Calculated properties

MnFe₂Si (manganese iron silicide) (#166), +1.5% equibiaxial strain in (112̄0); DFT (PBE) (remark: doubtful); volume 11.1 Å³/atom; vs experimental value: unstrained MnFe2Si (Fm-3m): volume 10.92 Å³/atom (diffraction)
ordered Mg₀.₅Hg₀.₅S (#160), +3% equibiaxial strain in (0001); DFT (PBEsol); volume 24.7 Å³/atom
L12 Fe₃Ge; SevenNet-l3i5 (machine-learned potential); volume 12.2 Å³/atom; vs experimental value: Fe3Ge (P63/mmc): volume 12.21 Å³/atom (diffraction)
ordered In₀.₅Al₀.₅N (#156); DFT (r2SCAN); volume 12.9 Å³/atom
TiMoN₂ (titanium molybdenum nitride) (#9); DFT (PBEsol); volume 9.6 Å³/atom
GeNi₃PtSi₃ (#6), +3% [001] uniaxial strain; DFT (PBE); volume 13.6 Å³/atom
ordered Ga₀.₅Al₀.₅Sb (#160); DFT-LDA; volume 28.3 Å³/atom
NaAgCl2 (P3m1); DFT (PBE); volume 28.8 Å³/atom
ThCr2Si2-type As₂BaRh₂; DFT-LDA; volume 20.2 Å³/atom
Ni (#225); DFT (PBEsol); volume 10.4 Å³/atom; vs experimental value: volume 10.94 Å³/atom (diffraction)
ordered In₀.₅Ga₀.₅Se (#186); DFT-LDA; volume 25.6 Å³/atom
zinc-blende Si₀.₅Ge₀.₅ (#216); DFT (PBEsol); volume 21.5 Å³/atom
Ga₃PSb₂ (#22); DFT-LDA; volume 24.9 Å³/atom
CuMg₄As₃ (copper magnesium arsenide) (#187); MACE-MPA-0 (machine-learned potential); volume 21.6 Å³/atom
PbCl₂ (lead chloride) (#136); PET-MAD-S 1.6 (machine-learned potential); volume 33.7 Å³/atom; vs experimental value: PbCl2 (Pnma): volume 25.91 Å³/atom (diffraction)
ZnCdSn₂O₆ (zinc cadmium tin oxide) (#146); MACE-MPA-0 (machine-learned potential); volume 12.7 Å³/atom